DFT results

- Al (#225): revPBE+D3(BJ) mean atomic volume 15.1 Å³/atom; vs measured: volume 16.41 Å³/atom (diffraction)
- Cr2VAs2I2 (#12), (001) biaxial strain, ε = -1%: PBEsol mean atomic volume 22.1 Å³/atom
- ZnTe (zinc telluride) (#216): Stillinger-Weber (force field) mean atomic volume 28.4 Å³/atom; vs measured: volume 28.08 Å³/atom (diffraction)
- V2Se5 (I4/mmm): r2SCAN mean atomic volume 34.2 Å³/atom
- YSc3In3N7 (yttrium scandium indium nitride) (#107): PBE mean atomic volume 12.7 Å³/atom
- Fe-Co-Pd compound Fe2CoPd (#187): EAM (force field) mean atomic volume 12.4 Å³/atom
- CuAu-I ordered In0.5Ga0.5As: PBE mean atomic volume 26.6 Å³/atom
- Ba2DyCoO5 (P21): PBE+U mean atomic volume 16.9 Å³/atom
- CsRbPb2I6 (P4/mmm), at 4.5 GPa: PBEsol mean atomic volume 41.2 Å³/atom
- ordered Hf0.5Ti0.5O2 (#7): SevenNet-l3i5 (machine-learned potential) mean atomic volume 11.0 Å³/atom
- NbW3S2Se6 (#156), (0001) biaxial strain, ε = +1.2%: GFN1-xTB (tight binding) mean atomic volume 18.4 Å³/atom
- PbGeO2 (Cmc21): rev-vdW-DF2 mean atomic volume 16.5 Å³/atom
- Ni2BiSb (nickel bismuth antimonide) (#187): SevenNet-0 (machine-learned potential) mean atomic volume 18.6 Å³/atom
- HfTaSe4 (hafnium tantalum selenide) (#164): rev-vdW-DF2 mean atomic volume 23.2 Å³/atom
- ordered NiP0.5As0.5 (#38), 39% unlike-species pairs, Amm2 ordering: PBE mean atomic volume 13.7 Å³/atom
- Ba2FeSnO6 (Cmmm): PET-OMat-S (machine-learned potential) (remark: doubtful) mean atomic volume 14.0 Å³/atom
- Th-Cu compound ThCu2 (#191): PBEsol mean atomic volume 18.6 Å³/atom; vs measured: volume 19.02 Å³/atom (diffraction)
- Cr-Fe-Co-Ni compound CrFe2CoNi8 (#123): MACE-MPA-0 (machine-learned potential) mean atomic volume 11.2 Å³/atom
- ordered Sn0.5Si0.5O2 (#65), (010) biaxial strain, ε = +1.5%: rigid-ion Morse (force field) mean atomic volume 10.3 Å³/atom
- TiWO5 (I4mm), at 9 GPa: r2SCAN+SOC mean atomic volume 16.2 Å³/atom
- VNbCSi (#160): PBEsol mean atomic volume 12.6 Å³/atom
- ordered Mg0.5Zn0.5Se (#156): PBEsol mean atomic volume 24.4 Å³/atom
- BiSbO4 (P-4m2): PBE mean atomic volume 13.3 Å³/atom; vs measured: BiSbO4 (C2/c): volume 12.86 Å³/atom (293 K, diffraction)
- HgZnSSe (#156): PBEsol mean atomic volume 23.9 Å³/atom
- ordered GaTe0.5Se0.5 (#160): MACE-MPA-0+D3(BJ) (machine-learned potential) mean atomic volume 27.0 Å³/atom
- PbSiCTe (R3m): rVV10 mean atomic volume 27.4 Å³/atom
- NaBH8O7 (#2), (001) biaxial strain, ε = +2%: PBE+D3(BJ) mean atomic volume 8.5 Å³/atom; vs measured: unstrained NaBH8O7 (P-1): volume 8.69 Å³/atom (diffraction)
- ordered Ge0.3125Si0.6875 (#6): PBEsol mean atomic volume 20.9 Å³/atom
- ordered Mg0.125Cd0.875O (#160): SevenNet-l3i5+D3(BJ) (machine-learned potential) mean atomic volume 16.2 Å³/atom
- CuMnF5 (copper manganese fluoride) (#14): PBE+U mean atomic volume 13.0 Å³/atom
- TiFe3O6 (titanium iron oxide) (#146), (0001) biaxial strain, ε = +1%: PBE mean atomic volume 10.5 Å³/atom
- In5P4Sb (R3m), -1% biaxial strain in the (0001) plane: GFN1-xTB (tight binding) mean atomic volume 27.6 Å³/atom